According to DFT (r2SCAN), intermetallic TcRu3 [Pmma] has a mean atomic volume of 13.7 Å³ per atom.

According to DFT (r2SCAN), the zirconium ruthenium oxide ZrRu2O6 [Pmn21] has a mean atomic volume of 11.2 Å³ per atom.

According to r2SCAN+rVV10, the lanthanum palladium sulfide La2Pd2S5 [C2/m] has a mean atomic volume of 22.3 Å³ per atom.

At the DFT (r2SCAN) level, intermetallic Fe3Pd [Fm-3m] shows a mean atomic volume of 12.9 Å³ per atom. In experiments on Fe3Pd (Pm-3m), the volume is 13.91 Å³/atom (diffraction).

According to DFT (r2SCAN), the ruthenium silicide Ru2Si [Pnma] has a mean atomic volume of 13.0 Å³ per atom.

According to DFT (r2SCAN), the radium bismuth oxide Ra6Bi2O11 [P1] has a mean atomic volume of 20.6 Å³ per atom.

According to DFT (r2SCAN), the silver rhodium hafnium oxide Ag3RhHfO5 [P-1] has a mean atomic volume of 14.0 Å³ per atom.

According to rev-vdW-DF2, HgBF4 [R-3m] has a mean atomic volume of 15.8 Å³ per atom.

According to DFT (r2SCAN), the nickel molybdenum nitride Ni3Mo8N12 [P312] has a mean atomic volume of 10.0 Å³ per atom.

According to r2SCAN+rVV10, the yttrium zinc nickel selenide Y2ZnNiSe5 [P1] has a mean atomic volume of 25.1 Å³ per atom.

According to DFT (r2SCAN), intermetallic Zr2VAl3 [R-3m] has a mean atomic volume of 17.9 Å³ per atom.

At the r2SCAN+rVV10 level, In5As3N2 [P21] (spin-paired calculation) shows a mean atomic volume of 22.5 Å³ per atom.

According to DFT (r2SCAN), MgScTi3V3N8 [Cm] has a mean atomic volume of 9.5 Å³ per atom.

According to DFT (r2SCAN), alpha-WB [I41/amd] has a mean atomic volume of 10.3 Å³ per atom. Measurements on WB (I41/amd) find a volume of 10.27 Å³/atom (diffraction).

At the DFT (r2SCAN) level, the potassium lithium titanium fluoride KLi3Ti2F12 [R-3] shows a mean atomic volume of 28.1 Å³ per atom.

According to DFT (r2SCAN), HfNb3BiS [P4mm] has a mean atomic volume of 20.1 Å³ per atom.

According to r2SCAN+rVV10, ZrV2S5 [P-1] has a mean atomic volume of 19.5 Å³ per atom.

According to r2SCAN+U, LiCaCu3Ru3O12 [R-3] has a mean atomic volume of 10.2 Å³ per atom.

According to DFT (r2SCAN), ZnWSiN4 [R3] has a mean atomic volume of 13.0 Å³ per atom.

According to r2SCAN+rVV10, the vanadium oxide V2O5 [C2/m] has a mean atomic volume of 12.9 Å³ per atom. Experimentally, V2O5 (Pmmn) has a volume of 12.91 Å³/atom (diffraction).

According to r2SCAN+rVV10, the scandium indium sulfide ScIn5S4 [P-3] has a mean atomic volume of 25.9 Å³ per atom.

At the DFT (PBEsol) level, the tantalum platinum arsenide TaPtAs [Pnma] shows a mean atomic volume of 16.5 Å³ per atom.

At the r2SCAN+rVV10 level, the yttrium niobium palladium selenide YNbPd2Se5 [Pmm2] shows a mean atomic volume of 22.4 Å³ per atom.

According to r2SCAN+rVV10, CdIn4As4Te [I-4] has a mean atomic volume of 29.4 Å³ per atom.

According to r2SCAN+rVV10, the zinc beryllium telluride Zn10Be3Te13 [R3] has a mean atomic volume of 26.8 Å³ per atom.

At the DFT (r2SCAN) level, LaMnFeCrN4 [P4/nmm] shows a mean atomic volume of 12.0 Å³ per atom.

At the DFT (r2SCAN) level, Na2TcPb [P4/nmm] shows a mean atomic volume of 24.8 Å³ per atom.

At the r2SCAN+rVV10 level, the gallium molybdenum selenide Ga2MoSe6 [P1] shows a mean atomic volume of 24.8 Å³ per atom.

According to r2SCAN+rVV10, AgSb3Te2 [P-3m1] has a mean atomic volume of 28.0 Å³ per atom.

According to DFT (r2SCAN), the yttrium magnesium iridium silicide Y4MgIrSi2 [I4/mcm] has a mean atomic volume of 23.1 Å³ per atom.

According to r2SCAN+rVV10, InGa3Te8Cl12 [R32] has a mean atomic volume of 32.1 Å³ per atom.

According to r2SCAN+rVV10, TaPtTe3 [P3] has a mean atomic volume of 26.0 Å³ per atom.